Computed values

DFT-PBEsol predicts that InCu5 (space group P-3m1) has a formation energy of 0.20 eV/atom. DFT-r2SCAN gives V2SnSb (space group Pmma, orthorhombic) ((2+2) SL) a formation energy of -0.14 eV/atom. DFT-HSE06 predicts that LiLaCu2P2 (space group P-3m1) (remark: doubtful: it includes the strain energy of another functional's geometry) has a formation energy of -0.94 eV/atom. DFT-r2SCAN predicts that Zr4CuP (space group P4/mcc) has a formation energy of -0.62 eV/atom. DFT-PBEsol predicts that Ga4Se4TeS (space group Pmm2) (2 + 2 superlattice) has a formation energy of -0.52 eV/atom. DFT-r2SCAN predicts that LaYScGaC (space group Pmmm, orthorhombic) ((1+1) SL) has a formation energy of -0.54 eV/atom. DFT-PBEsol predicts that NbNi3 (space group P6_3/mmc, hexagonal) has a formation energy of -0.32 eV/atom. Experimentally, NbNi3 (Pmmn) has a formation enthalpy of -127.2 kJ/mol (powder, calorimetry). DFT-r2SCAN gives ordered Mg2Zn0.5Hg0.5As2 (space group P3m1, trigonal) ((1+1) SL) a formation energy of -0.51 eV/atom. DFT-r2SCAN gives V6GaIr (space group F4132) (2 + 2 superlattice) a formation energy of -0.41 eV/atom. LAK predicts that HgIn2S4 (space group I-4, tetragonal) (remark: doubtful: it includes the strain energy of another functional's geometry) has a formation energy of -0.64 eV/atom. OFR2 gives L12 MnNi3 (space group Pm-3m) (remark: doubtful: it includes the strain energy of another functional's geometry) a formation energy of -0.14 eV/atom. DFT-r2SCAN gives U2CuAuSn2 (space group P-3m1, trigonal) ((2+2) SL) a formation energy of -0.24 eV/atom. SevenNet-0 (machine-learned potential) gives SrMgNiPdSi2 (space group P2/m, monoclinic) ((1+1) SL) a formation energy of -0.57 eV/atom. LAK gives ordered Sr0.5Ca0.5Mg2InO (space group P4/mmm, tetragonal) ((1+1) SL) (remark: doubtful: it includes the strain energy of another functional's geometry) a formation energy of -1.09 eV/atom. DFT-HSE06 gives LaAsTe (space group Pnma, orthorhombic) (remark: doubtful: it includes the strain energy of another functional's geometry) a formation energy of -1.47 eV/atom. TM predicts that ordered Mg0.5Zn1.5CoSn (space group P3m1, trigonal) (remark: doubtful: it includes the strain energy of another functional's geometry) has a formation energy of -0.07 eV/atom. DFT-r2SCAN predicts that CaUSi4 (space group I-4m2, tetragonal) ((1+1) SL) (remark: doubtful: it relaxed to a cell whose proportions differ from the given one's by over 8%) has a formation energy of -0.38 eV/atom. DFT-PBEsol predicts that Ti4ZnGaN2 (space group P-3m1, trigonal) ((2+2) SL) has a formation energy of -1.26 eV/atom. DFT-PBEsol gives BaLiCuO2 (space group Imma) (1 + 1 superlattice) a formation energy of -1.68 eV/atom. DFT-PBEsol predicts that NaCuMnTeSe (space group P3m1, trigonal) ((1+1) SL) has a formation energy of -0.40 eV/atom. DFT-HSE06 predicts that Cs2Al2BiAsH2 (space group P3m1) (2 + 2 superlattice) has a formation energy of -0.40 eV/atom. MACE-MPA-0 (machine-learned potential) predicts that LaAuInGa2 (space group Imm2, orthorhombic) has a formation energy of -0.60 eV/atom. TM predicts that ordered Zr0.5Ti0.5NiPd (space group Cmmm, orthorhombic) ((1+1) SL) (remark: doubtful: it includes the strain energy of another functional's geometry) has a formation energy of -0.42 eV/atom. r²SCAN+rVV10 predicts that a freestanding sheet of Te2Se (remark: doubtful: it includes the strain energy of another functional's geometry) has a formation energy of 0.14 eV/atom.